Simulation summary

HSEsol run on C54-titanium disilicide, -2.4% [100] uniaxial strain (remark: without LO-TO splitting) finished: top zone-centre optical mode = 457 cm-1
r2SCAN run on tetragonal Cs2GeF2Cl4 (I4/mmm), under biaxial strain of +1% in the (001) plane (remark: without LO-TO splitting) finished: top zone-centre optical mode = 600 cm-1
PET-OMat-S (machine-learned potential) run on tetragonal Nb2RuNi (P4/mmm) (remark: without LO-TO splitting) finished: top zone-centre optical mode = 245 cm-1
PET-OMat-S (machine-learned potential) run on Zr3CoAu5Al3 (Imm2) (remark: without LO-TO splitting) finished: top zone-centre optical mode = 258 cm-1
vdW-DF2 run on rhombohedral CIN (R3m), external pressure of 4 GPa (remark: without LO-TO splitting) finished: top zone-centre optical mode = 2178 cm-1; vs measured: CIN (R3m) at ambient pressure: highest zone-centre phonon = 2172 cm⁻¹ (78 K, Raman)
r2SCAN+D3(BJ) run on triclinic AlSeCl7 (P1) (remark: without LO-TO splitting) finished: top zone-centre optical mode = 530 cm-1
PBEsol run on SiS2 (P3221) (remark: without LO-TO splitting) finished: top zone-centre optical mode = 534 cm-1; vs measured: SiS2 (bulk chain structure of edge-sharing tetrahedra, Ibam): highest zone-centre phonon = 630 cm⁻¹ (Raman)
PBEsol run on orthorhombic TaAu (Pmmn) (remark: without LO-TO splitting) finished: top zone-centre optical mode = 174 cm-1
r2SCAN run on rhombohedral Al4BSb5 (R3m) (remark: without LO-TO splitting) finished: top zone-centre optical mode = 542 cm-1
optB88-vdW run on PdGa (Pm-3m) (remark: without LO-TO splitting) finished: top zone-centre optical mode = 140 cm-1
rev-vdW-DF2 run on monoclinic ordered Sr0.5Ca0.5I2 (P2/m), under biaxial strain of +2% in the (100) plane (remark: without LO-TO splitting) finished: top zone-centre optical mode = 182 cm-1
HSE06 run on Ta3Ir4Cu (Pmmm) (remark: without LO-TO splitting) finished: top zone-centre optical mode = 199 cm-1
HSE06 run on cubic MgRhPdGa (F-43m) (remark: without LO-TO splitting) finished: top zone-centre optical mode = 306 cm-1
rVV10 run on rhombohedral Ti3Te4 (R-3m) (remark: without LO-TO splitting) finished: top zone-centre optical mode = 222 cm-1
r2SCAN run on tetragonal CdZn2STe2 (I-4m2), +3% [001] uniaxial strain (remark: without LO-TO splitting) finished: top zone-centre optical mode = 258 cm-1
HSE06 run on Y2NiZn (Amm2) (remark: without LO-TO splitting) finished: top zone-centre optical mode = 190 cm-1
PET-OMAD-S (machine-learned potential) run on rhombohedral ordered In0.6Ga0.2Al0.2As (R3m) (remark: without LO-TO splitting) finished: top zone-centre optical mode = 349 cm-1
LDA run on ZrS3 (P21/m), -2% uniaxial strain along [100] (remark: without LO-TO splitting) finished: top zone-centre optical mode = 497 cm-1; vs measured: unstrained ZrS3 (P21/m): highest zone-centre phonon = 529 cm⁻¹ (298 K, Ag mode, Raman)
r2SCAN run on rock-salt BaO (Fm-3m) (remark: without LO-TO splitting) finished: top zone-centre optical mode = 105 cm-1; vs measured: highest zone-centre phonon = 146 cm⁻¹ (infrared TO mode)
r2SCAN run on NiAs-type magnesium selenide, under biaxial strain of +1.5% in the (0001) plane (remark: without LO-TO splitting) finished: top zone-centre optical mode = 373 cm-1
r2SCAN run on RhCo4 (R-3m) (remark: without LO-TO splitting) finished: top zone-centre optical mode = 286 cm-1
r2SCAN run on orthorhombic Ca2Mg2AsTe2Cl (Imm2) (remark: without LO-TO splitting) finished: top zone-centre optical mode = 289 cm-1
r2SCAN run on monoclinic PtCu2 (C2/m) (remark: without LO-TO splitting) finished: top zone-centre optical mode = 233 cm-1
PBEsol run on rhombohedral Li7TaO6 (R3), -2.25% biaxial strain parallel to (11-20), zero out-of-plane strain (remark: without LO-TO splitting) finished: top zone-centre optical mode = 774 cm-1